| crystal | space group | system | method | remark | result | observed |
|---|---|---|---|---|---|---|
| RbTe | Pbam | Ba$_{\mathrm{Rb}}$, 1 out of 16 | DFT-LDA | - | calculated largest gap near E$_{F}$ 0.460 eV; calculated HOMO-LUMO gap 0.000 eV | - |
| Ga2AlTe3 | C2/m | neutral Xe interstitial, 36-atom cell | DSH | - | calculated largest gap near E$_{F}$ 1.315 eV; calculated HOMO-LUMO gap 1.315 eV | - |
| Mg2Sn2PAs3 | C2 | N substituting for P, 1 in 4 | HSE | - | calculated largest gap near E$_{F}$ 1.130 eV; calculated HOMO-LUMO gap 1.130 eV | - |
| SiP$_{2}$O$_{7}$ (silicon pyrophosphate) | P2$_{1}$/c | neutral O$_{\mathrm{i}}$, 40-atom simulation cell | HLE16 | - | calculated largest gap near E$_{F}$ 4.847 eV; calculated HOMO-LUMO gap 4.847 eV | - |
| KNaNb$_{2}$O$_{6}$ (potassium sodium niobate) | Pm | Li$_{\mathrm{K}}$, 1 out of 4 | r2SCAN+rVV10 | - | calculated largest gap near E$_{F}$ 2.202 eV; calculated HOMO-LUMO gap 2.202 eV | - |
| ordered BaS$_{0.25}$Se$_{0.75}$ | Pmmm | - | DFT-LDA | - | calculated largest gap near E$_{F}$ 1.937 eV; calculated HOMO-LUMO gap 1.937 eV | - |
| Rb3KAu2Sb2 | Pm, No. 6 | neutral Rb on the K site, supercell size: 32 atoms | DFT-LDA | - | calculated largest gap near E$_{F}$ 0.937 eV; calculated HOMO-LUMO gap 0.937 eV | - |
| alpha-osmium tetraphosphide | - | Co$_{\mathrm{Os}}$, 1 out of 6 | HSE | - | calculated largest gap near E$_{F}$ 0.592 eV; calculated HOMO-LUMO gap 0.000 eV | undoped OsP4 (r, CdP4 type, P21/c): band gap = 0.4 eV (powder, 300 to 500 K, thermal gap, twice the resistivity activation energy, resistivity vs temperature) |
| scheelite-type calcium tungstate | - | - | DD-RSH-CAM+SOC | - | calculated largest gap near E$_{F}$ 7.559 eV; calculated HOMO-LUMO gap 7.559 eV | - |
| F$_{13}$SSr$_{4}$Zn$_{3}$ | Pm | closely spaced dopants | HSE | - | calculated largest gap near E$_{F}$ 3.296 eV; calculated HOMO-LUMO gap 3.296 eV | - |
| CuO$_{8}$W$_{2}$Y | P2/c | - | HSE | - | calculated largest gap near E$_{F}$ 2.116 eV; calculated HOMO-LUMO gap 2.116 eV | - |
| SiO$_{2}$ (silica) | P1 | Cd$_{\mathrm{Si}}$ (site 2 of 4), 1 out of 8 | v2-sregTM | - | calculated largest gap near E$_{F}$ 3.486 eV; calculated HOMO-LUMO gap 0.287 eV | undoped SiO2 (phase not stated): band gap = 9.0 eV (indirect) |
| thortveitite-type indium germanate | - | Ta$_{\mathrm{In}}$, with 16.7% tantalum | GGA-PBEsol | - | calculated largest gap near E$_{F}$ 1.893 eV; calculated HOMO-LUMO gap 0.000 eV | undoped In2Ge2O7 (C2/m): band gap = 4.43 eV |
| At$_{3}$Sb | R$\bar{3}$ | - | DFT-LDA | - | calculated largest gap near E$_{F}$ 1.415 eV; calculated HOMO-LUMO gap 1.415 eV | - |
| YAlO3 | R-3c | Ti substituting for Y, 1 in 8 | B1WC | - | calculated largest gap near E$_{F}$ 2.453 eV; calculated HOMO-LUMO gap 2.398 eV; net magnetic moment of the simulation cell (spin only) 1 μB; maximum site-projected spin moment 0.897 μB | - |
| LiNbO3-type magnesium titanate | - | - | GW (G0W0 from HSE06) | - | calculated largest gap near E$_{F}$ 6.122 eV; calculated HOMO-LUMO gap 6.122 eV | MgTiO3 (R-3): band gap = 3.7 eV (298 K) |
| FeHO$_{2}$ | P1 | neutral O$_{\mathrm{i}}$, 32-atom simulation cell | HSE | - | calculated largest gap near E$_{F}$ 3.335 eV; calculated HOMO-LUMO gap 3.335 eV; net magnetic moment of the simulation cell (spin only) 0.000 μB; maximum site-projected spin moment 4.110 μB | - |
| C$_{2}$ClCsN$_{2}$Ni | I4/mmm | Cu$_{\mathrm{Ni}}$ (next to 4 C), 1 out of 4 | HSE | doubtful | calculated largest gap near E$_{F}$ 2.362 eV; calculated HOMO-LUMO gap 2.362 eV; net magnetic moment of the simulation cell (spin only) 5 μB | - |
| double perovskite strontium aluminum tantalate | Fm$\bar{3}$m | Cu$_{\mathrm{Ta}}$, 1 out of 4 | HSEsol | - | calculated largest gap near E$_{F}$ 3.913 eV; calculated HOMO-LUMO gap 1.197 eV | - |
| Ge$_{5}$Si$_{7}$ | Pmm2 | B$_{\mathrm{Si}}$ (site 3 of 7), 1 out of 28 | HSE | doubtful: the cell isn't fully relaxed | calculated largest gap near E$_{F}$ 0.809 eV; calculated HOMO-LUMO gap 0.000 eV | - |
| ordered In$_{0.75}$Ga$_{0.25}$P | Pmm2 | neutral P$_{\mathrm{i}}$, 32-atom simulation cell | GGA-PBEsol | doubtful | calculated largest gap near E$_{F}$ 0.257 eV | In0.75Ga0.25P (P63mc): band gap = 1.6 eV (nanostructure, 10 K, photoluminescence assigned to band-to-band emission) |
| beta-lithium hexafluorovanadate(III) | - | neutral v$_{\mathrm{Li}}$ (site 5 of 5), 60-atom simulation cell | r2SCAN+rVV10 | - | calculated largest gap near E$_{F}$ 0.912 eV; calculated HOMO-LUMO gap 0.000 eV | - |
| Ag$_{3}$AsO$_{4}$ (silver arsenate) | R3c | H$_{\mathrm{O}}$ (1-fold site), 1 out of 16 | PBEsol+D3 | - | calculated largest gap near E$_{F}$ 0.249 eV; calculated HOMO-LUMO gap 0.000 eV | undoped Ag3AsO4 (P-43n): band gap = 1.6 eV (powder) |
| Ge$_{3}$HfO$_{8}$ | P2/m | Ag$_{\mathrm{Ge}}$ (site 2 of 2), 1 out of 12 | HSE | - | calculated largest gap near E$_{F}$ 1.642 eV; calculated HOMO-LUMO gap 1.642 eV; net magnetic moment of the simulation cell (spin only) 1 μB; maximum site-projected spin moment 0.366 μB | - |
| Sc2InAlN4 | P4mm | Ca substituting for Sc (site 2 of 2), 1 in 8 | r2SCAN+rVV10 | - | calculated largest gap near E$_{F}$ 1.039 eV; calculated HOMO-LUMO gap 0.000 eV | - |
| ordered Ga$_{0.5}$Al$_{0.5}$As | P3m1 | Sn$_{\mathrm{Ga}}$ (site 1 of 3), 1 out of 12 | r²SCAN | doubtful | calculated largest gap near E$_{F}$ 0.832 eV | - |
| Cd3Zn2S5 | C2 | P substituting for S (site 2 of 3), 6.67% P | HSE | - | calculated largest gap near E$_{F}$ 2.139 eV; calculated HOMO-LUMO gap 0.000 eV | - |
| cubic hafnium pyrovanadate | Pa$\bar{3}$ | Ge$_{\mathrm{V}}$, 1 out of 8 | HSEsol | - | calculated largest gap near E$_{F}$ 3.172 eV; calculated HOMO-LUMO gap 0.989 eV; net magnetic moment of the simulation cell (spin only) 1 μB; maximum site-projected spin moment 0.335 μB | - |
| K3BiAs6Se12 | P-3 | - | PBEsol+D3 | - | calculated largest gap near E$_{F}$ 1.366 eV; calculated HOMO-LUMO gap 1.366 eV | - |
| Ba$_{2}$LaO$_{6}$Ta | R$\bar{3}$ | Sn$_{\mathrm{La}}$, 1 out of 4 | r²SCAN | - | calculated largest gap near E$_{F}$ 1.796 eV; calculated HOMO-LUMO gap 0.000 eV | - |
| Br$_{2}$Cl$_{4}$Cs$_{2}$Zr | C2/m | neutral V$_{\mathrm{Br}}$, 36-atom simulation cell | DD-r2SCANH | - | calculated largest gap near E$_{F}$ 3.642 eV; calculated HOMO-LUMO gap 2.378 eV; net magnetic moment of the simulation cell (spin only) 1 μB; maximum site-projected spin moment 0.614 μB | - |
| Ge$_{2}$O$_{7}$SrZr | C2 | Al$_{\mathrm{Ge}}$, 1 out of 6 | HSE | - | calculated largest gap near E$_{F}$ 3.779 eV; calculated HOMO-LUMO gap 2.100 eV; net magnetic moment of the simulation cell (spin only) 1 μB; maximum site-projected spin moment 0.761 μB | - |